Calculated properties

With MACE-MPA-0 (machine-learned potential), we obtain for intermetallic TiPt2Al (P4/mmm) an elastic modulus C44 of 108.8 GPa, an isotropic Poisson ratio (VRH) of 0.331, a longitudinal wave velocity of the polycrystalline aggregate of 4.838 km/s, a S-wave velocity of the polycrystalline material of 2.433 km/s and a Debye temperature derived from elastic moduli of 330.1 K.
With PBEsol+DMFT, we obtain for intermetallic Ti4AuIn3 (P4/mmm) a computed electronic band gap of 0.0 eV.
With DFT (PBEsol), we obtain for In3GaN4 (indium gallium nitride) (Pm-3m) a density of electronic states g(E) within roughly 0.2 eV on either side of the Fermi level of 0.225 states/eV per atom, a Hill shear modulus of 107.2 GPa, an E_Hill of 269.7 GPa, an elastic modulus C11 of 290.5 GPa, an elastic modulus C12 of 133.8 GPa and an elastic modulus C44 of 132.2 GPa.
Calculations on alpha-B2O3 (-1.5% uniaxial strain along [0001]) with DFT (r2SCAN) yield a ΔE vs. the undeformed cell of 0.703 meV/atom and a uniaxial stress (tension positive) of -1.002 GPa.
Calculations on AgCuAlInSe4 (I-4) with MACE-MPA-0 (machine-learned potential) yield a bulk modulus of 51 GPa.
Measurements on C6H3Cl2NO2 (P21/m) at ambient pressure find a volume of 13.26 Å³/atom (293 K, diffraction). Calculations on C6H3Cl2NO2 (P2_1/m) (at 4 GPa) with rVV10 yield a mean atomic volume of 11 Å^3/atom.
With DFT (PBEsol), we obtain for intermetallic Sc2CoPb (P4/mmm) a bulk modulus of 76 GPa.
With OFR2, we obtain for A15 Nb a density of electronic states g(E) within roughly 0.2 eV on either side of the Fermi level of 1.461 states/eV per atom.
Calculations on Na2Mg2AsP (P-4m2) with PET-OMAD-S (machine-learned potential) yield a minimum optical phonon frequency ω_min at the Γ point (imaginary modes negative) of 117.3 cm⁻¹.
With AM05, we obtain for Ba2SrCaP2O (Cmme) a mean atomic volume of 27 Å^3/atom.
Calculations on Sc5Co (C2/m) (+1% biaxial strain in the (001) plane) with DFT (r2SCAN) yield a longest Co–X distance (X = first-shell neighbor) of 2.810 Å and a lattice strain Δd/d0 of the (001) planes of -0.820 %.
Calculations on Zr3IrCoNiAl3 (P-62m) with mBEEF yield a formation energy per atom of -0.8 eV/atom.